First-principles data

r2SCAN run on KClO2 (space group Cmcm) finished: bulk modulus = 23 GPa
r²SCAN+U+rVV10 run on orthorhombic Al₂VO₅ (space group Cmcm), (011) surface finished: adsorption energy of H on an anion = -1.04 eV
r2SCAN run on spinel MnSc₂Se₄ finished: volume = 24.6 Å³ per atom
r2SCAN run on B1 CaPo, (100) surface finished: surface energy = 0.32 J/m²
r2SCAN run on tetragonal SmCoGa₅ (space group P4/mmm) finished: energy of formation = -0.45 eV per atom
r2SCAN run on rhombohedral Ni₃CoO₆ (space group R3̄), (101̄4) surface finished: work function = 5.56 eV
a calculation of effective masses (r²SCAN on HSE06's structure, without spin-orbit coupling) run on orthorhombic Mg₂AlAsN₄ (space group Pmn2₁) finished: density-of-states mass of the electrons = 0.31 mₑ, density-of-states mass of the holes = 4.41 mₑ, mean hole mass = 1.75 mₑ, electrons' least distance to the next band, among the states near their edge = 1.44 eV, electron mass in the lightest direction = 0.24 mₑ, electron mass in the heaviest direction = 0.37 mₑ
HSE06 run on LiYS2 (space group R-3m) finished: calculated least direct gap = 3.98 eV, calculated band gap with spin-orbit coupling = 2.83 eV
r²SCAN+rVV10 run on Ni4Al (space group P4/mmm) finished: largest atomic moment = 0.93 μB, magnetisation = 0.37 T, size of the spin polarisation at Fermi level = 67 %, lead of parallel spins over the best other order = 24 meV per magnetic atom
the study of a defect (r²SCAN, against HSE06's band edges) run on cubic SnS₂ (space group Fd3̄m), Feᵢ center finished: defect's formation energy in mid-gap, under the growth that favours it = -0.25 eV, interstitial's formation energy in mid-gap, from its element = -0.93 eV
r²SCAN+rVV10 run on rock-salt ZrC (space group Fm-3m) finished: volume = 13.0 Å³ per atom [expt.: volume = 12.98 Å³/atom (298 K, diffraction)]
HSE06 run on orthorhombic GaO (space group Imm2) finished: calculated least direct gap = 2.96 eV
B3LYP run on beta-MnO2 (space group P42/mnm) finished: energy of formation = -1.83 eV per atom [expt.: formation enthalpy = -520 kJ/mol (pyrolusite, 298 K)]
r²SCAN+D4 run on monoclinic LiSbO₂ (space group C2/c) finished: net moment = 0.00 μB per atom
r²SCAN+rVV10 run on In2GaAs3 (space group I-4m2) finished: bulk modulus = 64 GPa
r²SCAN+rVV10 run on RbAgSe4 (space group P212121) finished: energy of formation = -0.46 eV per atom
HSE06 run on triclinic Pb₂AuI₇ (space group P1̄) finished: calculated least direct gap = 1.52 eV
derived from HSE06, and from the study of self-trapping (r²SCAN, with the carrier's self-interaction removed), with any spin-orbit correction run on cubic Ca₂Nb₂O₇ (space group Fd3̄m) finished: calculated band gap, with any spin-orbit shift, less the depth of the self-trapped electron's level = 2.13 eV
r2SCAN run on Pr3Pd4Ge4 (space group Immm) finished: energy of formation = -0.90 eV per atom
r²SCAN+rVV10 run on tetragonal ThAsS (space group P4/nmm) finished: density = 8.41 g/cm³, energy above competing phases = 19 meV/atom, cohesive energy = 5.95 eV/atom, states at Fermi level = 0.33 per eV per atom
r2SCAN run on cubic OsPdSb₆ (space group Pn3̄) finished: net moment = 0.00 μB per atom
r²SCANh run on orthorhombic ZnGeN₂ finished: net moment = 0.00 μB per atom
r²SCAN+rVV10 run on monoclinic HfZrO₄ (space group P2₁/c) finished: density = 7.31 g/cm³, energy above competing phases = 65 meV/atom, cohesive energy = 7.78 eV/atom
r2SCAN run on tetragonal CaSc₈In₂₃ (space group P4/mmm) finished: shear modulus = 28 GPa, Young's modulus = 73 GPa
r2SCAN run on Zr30RuSn18Si5 (space group R-3m) finished: net moment = 0.00 μB per atom
r2SCAN run on Li4Ca3Si2N6 (space group C2/m) finished: volume = 11.1 Å³ per atom
r²SCAN+D4 run on hexagonal BiZr₄Te₃ (space group P6̄m2), (101̄0) surface finished: surface energy = 0.90 J/m²
r2SCAN run on SrPd2Al9 (space group I41/amd), (112) surface finished: work function = 4.01 eV
HSE06 run on monoclinic Rb₂AgAu₃I₈ (space group C2/c) finished: calculated least direct gap = 1.15 eV, calculated band gap with spin-orbit coupling = 1.11 eV
r2SCAN run on tetragonal Zr₃Pd₁₂Hg (space group P4/mmm) finished: density = 11.32 g/cm³, energy above competing phases = -4 meV/atom, cohesive energy = 4.88 eV/atom, states at Fermi level = 0.20 per eV per atom
r²SCAN+rVV10 run on trigonal AgScSe₂ (space group P3m1) finished: net moment = 0.00 μB per atom
r2SCAN run on hexagonal Ta₅Al₃B (space group P6₃/mcm) finished: energy of formation = -0.45 eV per atom